{"compound": "rutile-type VF2", "system": "neutral H at an interstitial site, 24-atom simulation cell, V-rich chemical potentials", "method": "PBE", "defect formation enthalpy ΔHf [eV]": 1.11}
{"compound": "monoclinic ZrO2", "space_group": "P21/c", "system": "(001) surface, 10.6 Å film", "method": "PBE", "remark": "doubtful: the cells may differ in a second way, such as a distortion that only some of them made, so their differences needn't come from the stated change", "calculated energy gap [eV]": 3.93, "measured": "bulk ZrO2 (P21/c): band gap 5.5 eV"}